Computed values

* monoclinic Cu₂Ga₂STe₃ (C2), (001) biaxial strain, ε = -1%: PET-MAD-S 1.6 (machine-learned potential) (remark: without LO-TO splitting) highest zone-center phonon frequency 300 cm⁻¹
* tetragonal Zn₅InGe (P4/mmm): WC density of states within about 0.2 eV of the Fermi level 0.313 states/eV per atom
* monoclinic Mg₂CdZnO₄ (Cm): HSE06 volume 12.9 Å³ per atom
* hexagonal SrNiO₃ (strontium nickelate) (P6₃mc): PBEsol calculated smallest direct gap 1.352 eV
* monoclinic Pb₂SnSe₃ (P2₁/m): r²SCAN (remark: doubtful: the gap is so narrow that the bands may be crossed or inverted) calculated smallest direct gap 0.081 eV [measured: Pb2SnSe3 (alloy, Fm-3m): band gap 0.1 eV (film, doped, 2 K, infrared Landau-level magneto-spectroscopy)]
* orthorhombic CuSb₂ (Pnnm): HSE06 calculated band gap 0.00 eV
* trigonal Al₃P₂As (P3m1), +2.25% biaxial (0001) strain at constant perpendicular cell length: ωB97X calculated band gap 6.61 eV
* cubic HfO₂ (hafnia) (Pa3̄): PBEsol calculated band gap 3.82 eV [measured: HfO2 (phase not stated): band gap 6.0 eV]
* Al6PAs5 (P-4m2), at 4 GPa: r²SCAN volume 21.4 Å³ per atom
* Y2SH4 (R-3m): HSE06 mean electron effective mass 0.49 electron masses
* CuSnS3 (R-3): LDA (remark: doubtful: it includes the strain energy of another functional's geometry) formation energy -0.30 eV per atom
* tetragonal MoRu₃Al₂ (P4/mmm), using the MoRu₃Si₂ cell parameters: PBEsol lowest optical phonon at the zone centre (negative if imaginary) 133.0 cm⁻¹
* Ba2Mg4P2SbAs (I4mm): PBEsol elastic constant C44 -1.98 GPa
* monoclinic Rb₂OsO₂F₄ (C2/m), +1.5% shear, axes [010] and [100]: PBEsol calculated band gap 1.18 eV
* tetragonal Zr₂N (I4₁/amd), (001) biaxial strain, ε = +1.5%: r²SCAN+SOC density of states within about 0.2 eV of the Fermi level 0.442 states/eV per atom, energy relative to the unstrained cell 8.183 meV/atom, mean in-plane stress, positive in tension 5.062 GPa
* monoclinic NbPt (P2/m), using the NbCu cell parameters: HSE06 density of states within about 0.2 eV of the Fermi level 0.378 states/eV per atom